Simulation summary

With DFT-LDA, we obtain for La2NiAs2 (space group I4/mmm) (remark: without LO-TO splitting) a highest phonon wavenumber at q = 0 (without LO–TO splitting) of 360 cm⁻¹.
Calculations on HfZn3 (space group Pm-3m) with PET-OMAD-S (machine-learned potential) yield a heat of formation of -0.19 eV per atom.
With PET-OMat-S (machine-learned potential), we obtain for Ca2Zn3 (space group P-3m1) a bulk modulus of 27 GPa.
With r²SCAN+D3(BJ), we obtain for Si2N2O (space group Cmc21) an average high-frequency dielectric constant of 3.194 and a polarization-averaged long-wavelength refractive index of 1.787. When Si2N2O (Cmc21) is measured, the refractive index is 1.74 (sinoite, at 589 nm, least principal value).
Calculations on MgSm2Y (space group P4mm) with HISS yield an atomic volume of 38.6 Å^3/atom.
With PET-MAD-S 1.6 (machine-learned potential), we obtain for ordered BeTe0.25Se0.75 (space group Amm2) a heat of formation of -0.73 eV per atom.
Calculations on Ba4SeTe3 (space group Cmmm) with mBEEF yield a heat of formation of -2.13 eV per atom.
Calculations on K2SnHfSe4 (space group P2/m) (+2.25% shear strain between [100] and [010]) with SOGGA yield a theoretical band gap E_g of 0.00 eV.
Calculations on GeHfO3 (space group P21/m) with r2SCAN meta-GGA (remark: doubtful) yield an electron band mass of 0.82 m_e.
With DFT (PBEsol), we obtain for YPd2CuGa2 (space group P-3m1) a heat of formation of -0.66 eV per atom.
Calculations on AgInS2 (space group P-4m2) with CAM-B3LYP yield a theoretical band gap E_g of 4.07 eV. In the lab, AgInS2 (chalcopyrite, I-42d) shows a band gap of 1.9 eV (298 K, low-temperature form).
With HSE06 hybrid DFT, we obtain for ordered PbSi1.5Ge2.5 (space group R3m) (fixed Sn2Si3Ge5 cell) an average DOS within approximately ±0.2 eV of the Fermi level of 0.055 states/eV per atom.
With HSE06 hybrid DFT, we obtain for AuTaO3 (space group R-3c) (on the lattice of AgTaO3) (remark: without LO-TO splitting) a highest phonon wavenumber at q = 0 (without LO–TO splitting) of 911 cm⁻¹.
Calculations on Na2RuZnC6N6 (space group Fm-3m) with HSE06 hybrid DFT yield a density of 2.059 g cm⁻³, a mean NN distance of 1.605 angstrom, a unit-cell edge length a of 10.59 angstrom and an average of the 24 shortest interatomic distances from the Na site of 3.791 angstrom.
With HSE06 hybrid DFT, we obtain for Zr5SiN8 (space group R-3m) a density of 5.616 g cm⁻³, a mean NN distance of 2.040 angstrom, a unit-cell edge length a of 6.384 angstrom, a lattice constant c of 14.98 angstrom, a mean bond length at the Si site for 4-fold coordination of 2.015 angstrom and a mean bond length at the Zr site for 4-fold coordination of 2.142 angstrom.
Calculations on Cu2HgSnS4 (space group I-42m) (ε_[100] = -2.4%, uniaxial) with r2SCAN meta-GGA yield a lowest zone-center optical phonon frequency (negative if imaginary) of 43.03 cm⁻¹.
With DFT-LDA, we obtain for CaSn2S3 (space group I4/mmm) (remark: without LO-TO splitting) a highest phonon wavenumber at q = 0 (without LO–TO splitting) of 228 cm⁻¹.
Calculations on InAl3Sb4 (space group Pmm2) (-1.6% uniaxial strain along [100]) with PBEsol+D3 yield an atomic volume of 30.0 Å^3/atom.
Calculations on Au3Cu2In (space group P-6m2) with DFT (PBEsol) yield a density of 14.34 g cm⁻³, a mean NN distance of 2.704 angstrom, a unit-cell edge length a of 2.913 angstrom, a lattice constant c of 13.12 angstrom and an average of the 12 shortest interatomic distances from the Cu site of 2.799 angstrom.
Calculations on MoGeSi (space group F222) (fixed TiGeSi cell) with LAK yield an average DOS within approximately ±0.2 eV of the Fermi level of 0.131 states/eV per atom.
With DFT-LDA, we obtain for NbMo (space group Pm-3m) a theoretical band gap E_g of 0.00 eV.
With PET-OMat-S (machine-learned potential), we obtain for V2Ni3 (space group I4/mmm) a bulk modulus of 194 GPa.
With r2SCAN meta-GGA, we obtain for wurtzite manganese(II) telluride (remark: not the ground state) a total magnetic moment per atom of 2.50 Bohr magnetons per atom.
With r2SCAN meta-GGA, we obtain for shirokshinite (K0.5Na0.5MgSi2O5F) (ε_[100] = -4.5%, uniaxial) an atomic volume of 11.8 Å^3/atom. When unstrained K0.5Na0.5MgSi2O5F (C2/m) is measured, the volume is 12.02 Å³/atom (diffraction).
With DFT (PBEsol), we obtain for Cu2CdSnSTe3 (space group Cm) (external pressure of 2 GPa) (remark: without LO-TO splitting) a highest phonon wavenumber at q = 0 (without LO–TO splitting) of 304 cm⁻¹.
With HISS, we obtain for NbMoN (space group P4/nmm) a theoretical band gap E_g of 0.00 eV.
With PET-OMAD-S (machine-learned potential), we obtain for AgCuAu2 (space group Pmm2) a G_H of 31.71 GPa, a Young's modulus (Voigt–Reuss–Hill average) of 88.72 GPa, a Poisson's ratio (Hill) of 0.399, a v_L (polycrystal) of 3.544 km s⁻¹, an aggregate shear-wave velocity V_S of 1.453 km s⁻¹ and a Debye temperature Θ_D from the average sound velocity of 195.9 K.
Calculations on CrB-type NbB (space group Cmcm) (+3% biaxial strain in the (010) plane) with PET-OMat-S (machine-learned potential) yield a lowest zone-center optical phonon frequency (negative if imaginary) of 193.9 cm⁻¹.
With SCAN+rVV10, we obtain for ordered TiS0.5SeTe0.5 (space group P3m1) an atomic volume of 23.0 Å^3/atom.
With r²SCAN0, we obtain for ordered Mg0.2Cd0.8S0.4Se0.6 (space group Imm2) (biaxial ε_∥ = -1.5%, (001) plane) a theoretical band gap E_g of 2.89 eV.
With MACE-MPA-0 (machine-learned potential), we obtain for Sr2HfS4 (space group I4/mmm) an atomic volume of 25.8 Å^3/atom.
With HSE06 hybrid DFT, we obtain for Cs3KRb2Au3F3 (space group Cm) a theoretical band gap E_g of 1.67 eV.